With DD-r2SCANH, we obtain for MgS2O7 [Cmcm] a DD-r2SCANH minimum direct gap minus fundamental gap of 0.00 eV. Calculations on Cs2MoO4 [No. 12] with PBE yield a volume per atom of 24.4 Å³ per atom. In the lab, Cs2MoO4 (Pnma) shows a volume of 23.15 Å³/atom (diffraction). Calculations on Mn4FeH [I4/m] with r2SCAN yield a formation energy from the elements of 0.00 eV atom⁻¹. Calculations on TmPdH3 [Pm-3m] with r2SCAN yield a volume per atom of 9.8 Å³ per atom. Calculations on Cs2AgInCl6 double perovskite [Fm-3m] with r2SCAN+rVV10 yield a volumetric mass density of 4.11 g/cm^3, an energy above the lowest-energy combination of other phases of -20 meV atom⁻¹ and an atomisation energy per atom of 3.28 eV atom⁻¹. With r2SCAN+rVV10, we obtain for Cs2Ag2TiTe4 [C222] a formation energy from the elements of -0.87 eV atom⁻¹. With r2SCAN+rVV10, we obtain for Cs2Mn4Sb3H [Amm2] a largest local moment of 3.77 μ_B, a saturation magnetic polarisation Js of 0.00 T and an E(lowest non-FM order) − E(FM) of -287 meV per magnetic atom. With HSE06, we obtain for ZrTiO4 [P2/c] a formation energy from the elements of -3.38 eV atom⁻¹. Experiment gives ZrTiO4 (alloy, Pbcn) a formation enthalpy of -2024 kJ/mol (298.15 K, oxide-melt solution calorimetry). With r2SCAN+rVV10, we obtain for La6PdI10 [No. 2] a net spin moment of 0.00 Bohr magnetons per atom. With r2SCAN+rVV10, we obtain for Mn2TiO6 [No. 6] a volumetric mass density of 4.71 g/cm^3, an energy above the lowest-energy combination of other phases of 36 meV atom⁻¹ and an atomisation energy per atom of 5.69 eV atom⁻¹. With r2SCAN+U, we obtain for FeCr2O7 [No. 1] a volume per atom of 14.9 Å³ per atom. Calculations on CsVO2Se [Cmc21] with PBE yield a formation energy from the elements of -1.81 eV atom⁻¹. Calculations on VOF [No. 187] with PBE yield a shear elastic modulus of 54 GPa and a modulus of elasticity of 143 GPa. Calculations on Ni(OH)2 [P-3m1] (transition: Néel) with r2SCAN+rVV10 fit to orders yield a Curie-Weiss temperature from energy mapping of 16 K, a magnon bandwidth W from a fit to the energies of magnetic configurations of 15 meV and a magnon speed from a fit to the energies of magnetic configurations of 1.5 km s⁻¹. When it is measured, the Curie-Weiss temperature is 36 K (Curie-Weiss fit 90-300 K). With r2SCAN+U, we obtain for AgVF7 [No. 4] a saturation magnetic polarisation Js of 0.00 T and an E(lowest non-FM order) − E(FM) of -93 meV per magnetic atom. Calculations on Ba2LaOsO6 [R-3] with PBE0 yield a calculated Eg of 2.85 eV. Calculations on LaPtSb [No. 186] with r2SCAN+rVV10 yield a volume per atom of 26.0 Å³ per atom. Calculations on Os3Pt [No. 194] with r2SCAN yield a volumetric mass density of 22.28 g/cm^3, an energy above the lowest-energy combination of other phases of 170 meV atom⁻¹, an atomisation energy per atom of 7.34 eV atom⁻¹ and a density of states at the Fermi level of 0.77 per eV per atom. Calculations on LiScZr2S6 [No. 162] with r2SCAN+rVV10 yield a net spin moment of 0.00 Bohr magnetons per atom. Calculations on Yb2InSi2 [P4/mbm] with r2SCAN yield a bulk modulus of 66 GPa. With PBE, we obtain for TiCl3 [No. 58] a volume per atom of 23.8 Å³ per atom. When TiCl3 (R-3) is measured, the volume is 24.04 Å³/atom (diffraction). Calculations on Au2SbS2 [No. 12] with r2SCAN+rVV10 yield a volumetric mass density of 7.95 g/cm^3, an energy above the lowest-energy combination of other phases of 34 meV atom⁻¹ and an atomisation energy per atom of 3.46 eV atom⁻¹. With r2SCAN+U, we obtain for LiMn2O2F3 [No. 63] a net spin moment of 0.00 Bohr magnetons per atom. Calculations on Sc2Fe [I4/mcm] with PBE yield a volume per atom of 18.9 Å³ per atom. Calculations on Ba8YNi [P-3m1] with r2SCAN yield a formation energy from the elements of -0.01 eV atom⁻¹. Calculations on CsGdS2 [R-3m] with PBE yield a largest local moment of 6.89 μ_B, a saturation magnetic polarisation Js of 0.00 T and an E(lowest non-FM order) − E(FM) of -4 meV per magnetic atom. With r2SCAN0, we obtain for LiBeF3 [No. 167] a net spin moment of 0.00 Bohr magnetons per atom. With r2SCAN+rVV10, we obtain for K2CuF4 [No. 64] a volume per atom of 15.1 Å³ per atom. In the lab, it shows a volume of 15.85 Å³/atom (diffraction). Calculations on CaMn2N2 [No. 164] with r2SCAN yield a formation energy from the elements of -0.74 eV atom⁻¹. With r2SCAN+rVV10, we obtain for GdScS3 [Pnma] a volumetric mass density of 4.65 g/cm^3, an energy above the lowest-energy combination of other phases of -10 meV atom⁻¹ and an atomisation energy per atom of 5.86 eV atom⁻¹. Calculations on BeGeN2 [No. 33] with the RPA on formation and cohesion (on PBEsol's orbitals) yield a formation energy in the random phase approximation of -0.72 eV atom⁻¹ and an atomisation energy per atom within the random phase approximation (RPA) of 4.84 eV atom⁻¹. With r2SCAN, we obtain for LiRh2Ge [No. 225] a volumetric mass density of 9.42 g/cm^3, an energy above the lowest-energy combination of other phases of -209 meV atom⁻¹, an atomisation energy per atom of 4.76 eV atom⁻¹ and a density of states at the Fermi level of 0.25 per eV per atom.